Crystal & Space group & Theory & Result & experimental value \\
\hline
β-HfB$_{2}$O$_{5}$ & - & rev-vdW-DF2 & compression modulus 230 GPa & bulk modulus 223 GPa (single crystal, synchrotron single-crystal X-ray diffraction in a diamond anvil cell) \\
trigonal dilithium hexafluorozirconate & - & DFT (PBE) & lattice parameter a 5.059 Å; c-axis length 4.700 Å & a = 4.98, c = 4.66 Å \\
caesium carbonate & P2$_{1}$/c, no. 14 & rVV10 & enthalpy of formation -1.88 eV per atom & formation enthalpy -1139.7 kJ/mol (298 K) \\
inverse Heusler Fe2CoSi & F-43m & revPBE & enthalpy of formation -0.34 eV per atom & - \\